O₆Pb₂SbY (C2/m, no. 12) was studied in PBEsol (remark: without LO-TO splitting), where its top zone-centre optical mode equals 718 cm⁻¹.

AuCuF₆ (R3̄, no. 148) (shear strain of +4.5% between the [0001] and [112̄0] directions) was studied in PET-MAD-S 1.6 (machine-learned potential) (remark: without LO-TO splitting), where its top zone-centre optical mode equals 561 cm⁻¹.

Cu₂RhTi (I4/mmm, no. 139) was studied in MACE-MPA-0 (machine-learned potential) (remark: without LO-TO splitting), where its top zone-centre optical mode equals 260 cm⁻¹.

Within r2SCAN, Pb₃Se₅TeZn₃ (P3m1, no. 156) (remark: without LO-TO splitting) is found to have a top zone-centre optical mode of 214 cm⁻¹.

Within HSE06, Mg₂ScSn (P4/mmm, no. 123) ((001) in-plane biaxial strain of -1.2%) (remark: without LO-TO splitting) is found to have a top zone-centre optical mode of 277 cm⁻¹.

CsIrTe₂ (P6₃/mmc, no. 194) was studied in r2SCAN (remark: without LO-TO splitting), where its top zone-centre optical mode equals 173 cm⁻¹.

B33 NiTi ((001) in-plane biaxial strain of -0.5%) was studied in r2SCAN (remark: without LO-TO splitting), where its top zone-centre optical mode equals 258 cm⁻¹.

AgTaZr (P4/nmm, no. 129) was studied in EAM (force field) (remark: without LO-TO splitting), where its top zone-centre optical mode equals 175 cm⁻¹.

Within PBEsol, VZrCN (P4/nmm) (remark: without LO-TO splitting) is found to have a top zone-centre optical mode of 719 cm⁻¹.

cubic double perovskite barium zinc tungstate ((110) in-plane biaxial strain of +3.6%) was studied in HSE06 (remark: without LO-TO splitting), where its top zone-centre optical mode equals 804 cm⁻¹. As measured, unstrained Ba2ZnWO6 (Fm-3m) has a highest zone-centre phonon of 822 cm⁻¹ (powder, Raman).

Within r2SCAN+D3(BJ), N₂O₂Te₃ (C2/c, no. 15) (remark: without LO-TO splitting) is found to have a top zone-centre optical mode of 846 cm⁻¹.

Within PBEsol, Ga4AlP4As (I-4m2) (remark: without LO-TO splitting) is found to have a top zone-centre optical mode of 447 cm⁻¹.

Within rVV10, NbSe₂Te₂Zr (P2/m, no. 10) (remark: without LO-TO splitting) is found to have a top zone-centre optical mode of 243 cm⁻¹.

Within PBEsol, CoCs₂FS₂ (P3̄m1, no. 164) (+1.5% strain applied along the [0001] axis) (remark: without LO-TO splitting) is found to have a top zone-centre optical mode of 333 cm⁻¹.

ordered K₀.₅Na₀.₅TaO₃ (Fm3̄m, no. 225) ((001) in-plane biaxial strain of -3%) was studied in PBEsol (remark: without LO-TO splitting), where its top zone-centre optical mode equals 1047 cm⁻¹.

Within PBEsol, ordered LiBeP₀.₅Sb₀.₅ (P4mm, no. 99) (remark: without LO-TO splitting) is found to have a top zone-centre optical mode of 545 cm⁻¹.